{"compound": "La(OH)3·H2O", "space_group": "P21", "method": "r2SCAN+D4", "crystallographic density Dx [g/cm^3]": 3.86, "decomposition energy ΔEd (compound minus competing phases) [meV atom⁻¹]": 11}
{"compound": "KAuTe", "space_group": "#26", "method": "PBE", "crystallographic density Dx [g/cm^3]": 5.77, "decomposition energy ΔEd (compound minus competing phases) [meV atom⁻¹]": 12, "cohesive energy (E_coh) [eV atom⁻¹]": 2.78}
{"compound": "LuPdAs", "space_group": "#189", "method": "r2SCAN", "shear modulus G [GPa]": 51.4, "elastic modulus [GPa]": 135}
{"compound": "K3Nb2W2O12", "space_group": "#115", "method": "PBE", "shear modulus G [GPa]": 97, "elastic modulus [GPa]": 240}
{"compound": "silicon phosphide", "space_group": "#166", "method": "r2SCAN+rVV10", "net spin moment [μB per atom]": 0.0}
{"compound": "CsGdSe2", "space_group": "#166", "method": "PBE", "cell volume per atom [Å³/atom]": 34}
{"compound": "KNaO", "space_group": "#129", "method": "r2SCANh", "cell volume per atom [Å³/atom]": 16}
{"compound": "Ba2Cr2V3O9", "space_group": "#123", "method": "PBE", "net spin moment [μB per atom]": 0.0}
{"compound": "half-Heusler ScPdSb", "space_group": "F-43m", "method": "r2SCAN+rVV10", "crystallographic density Dx [g/cm^3]": 7.19, "decomposition energy ΔEd (compound minus competing phases) [meV atom⁻¹]": -187, "cohesive energy (E_coh) [eV atom⁻¹]": 4.96}
{"compound": "AgBiTe2", "space_group": "Fd-3m", "method": "HSE06", "computed smallest direct gap [eV]": 1.21, "experiment": "AgBiTe2 (rocksalt (B1), Fm-3m): band gap = 0.3 eV"}
{"compound": "InCr(BO3)2", "space_group": "#148", "method": "r2SCAN+U", "computed electronic band gap [eV]": 3.5}
{"compound": "Nd4As3H3", "space_group": "#220", "method": "r2SCAN+rVV10", "crystallographic density Dx [g/cm^3]": 7.14, "electronic density of states at the Fermi level N(EF) [per eV per atom]": 0.019}
{"compound": "Na4OCl2", "space_group": "#139", "method": "r2SCAN+rVV10", "crystallographic density Dx [g/cm^3]": 2.24, "cohesive energy (E_coh) [eV atom⁻¹]": 3.02}
{"compound": "trisodium phosphate", "space_group": "#31", "method": "r2SCAN", "crystallographic density Dx [g/cm^3]": 2.51, "decomposition energy ΔEd (compound minus competing phases) [meV atom⁻¹]": 13, "cohesive energy (E_coh) [eV atom⁻¹]": 4.60, "experiment": "Na3PO4 (P-421c): cohesive energy = 4.6 eV per atom (enthalpy of atomisation at 298 K)"}
{"compound": "NbN", "space_group": "P-6m2", "method": "r2SCAN", "cell volume per atom [Å³/atom]": 11, "experiment": "NbN (Fm-3m): volume = 10.47 Å³/atom (diffraction)"}
{"compound": "LiCuFe2Te2S2", "space_group": "#17", "method": "r2SCAN", "crystallographic density Dx [g/cm^3]": 4.60, "cohesive energy (E_coh) [eV atom⁻¹]": 3.64}
{"compound": "TaNbO5", "space_group": "#187", "method": "PBE", "net spin moment [μB per atom]": 0.0}
{"compound": "Sc3Pt3AlSi2", "space_group": "#189", "method": "r2SCAN", "crystallographic density Dx [g/cm^3]": 9.00, "decomposition energy ΔEd (compound minus competing phases) [meV atom⁻¹]": 21, "cohesive energy (E_coh) [eV atom⁻¹]": 5.91, "electronic density of states at the Fermi level N(EF) [per eV per atom]": 0.43}
{"compound": "Na3Ru2P2", "space_group": "I4/mmm", "method": "r2SCAN", "cell volume per atom [Å³/atom]": 21}
{"compound": "YPt", "space_group": "#221", "method": "r2SCAN", "net spin moment [μB per atom]": 0.0}
{"compound": "ordered In0.75Ga0.25P", "space_group": "#121", "method": "r2SCAN", "compression modulus [GPa]": 73}
{"compound": "TiCrBeB2", "space_group": "#136", "system": "nonmagnetic calculation", "method": "r2SCAN", "formation energy per atom [eV atom⁻¹]": -0.5}
{"compound": "RbLu(O2)2", "space_group": "#122", "method": "r2SCAN", "crystallographic density Dx [g/cm^3]": 5.75, "decomposition energy ΔEd (compound minus competing phases) [meV atom⁻¹]": 122, "cohesive energy (E_coh) [eV atom⁻¹]": 4.70}
{"compound": "Cr2F7", "space_group": "#74", "method": "r2SCAN", "highest magnetic moment on any atom [μ_B]": 2.36, "saturation magnetization [T]": 0.00, "magnetic energy difference ΔE = E_other − EFM (lowest-energy other order) [meV per magnetic atom]": -21}
{"compound": "Gd4N2Se3", "space_group": "#12", "method": "PBE", "cell volume per atom [Å³/atom]": 24}
{"compound": "Th3SbN3F3", "space_group": "#160", "method": "HSE06", "computed smallest direct gap [eV]": 1.33}
{"compound": "Pt2SeBr2", "space_group": "#141", "method": "r2SCAN+rVV10", "formation energy per atom [eV atom⁻¹]": -0.2}
{"compound": "LaLuSeS2", "space_group": "Cmc21", "method": "an optimally tuned hybrid (PBE-based)", "tuned amount of Fock exchange in the short range [%]": 32.2, "⟨r²⟩ − ⟨r⟩² of the Wannier function used for tuning [Å²]": 2.84}
{"compound": "LiTiCl3", "space_group": "#155", "method": "r2SCAN+U+rVV10", "highest magnetic moment on any atom [μ_B]": 1.58, "saturation magnetization [T]": 0.23, "magnetic energy difference ΔE = E_other − EFM (lowest-energy other order) [meV per magnetic atom]": 1}
{"compound": "K2PtCl4", "space_group": "P4/mmm", "method": "r2SCAN+rVV10", "crystallographic density Dx [g/cm^3]": 3.52, "cohesive energy (E_coh) [eV atom⁻¹]": 3.50, "experiment": "density = 3.38 g/cm³ (tetragonal, 298 K)"}
{"compound": "IrPtB2", "space_group": "#187", "method": "r2SCAN", "crystallographic density Dx [g/cm^3]": 15.06, "cohesive energy (E_coh) [eV atom⁻¹]": 6.41, "electronic density of states at the Fermi level N(EF) [per eV per atom]": 0.242}
{"compound": "PbGeTeO6", "space_group": "#149", "method": "r2SCAN+rVV10", "cell volume per atom [Å³/atom]": 14}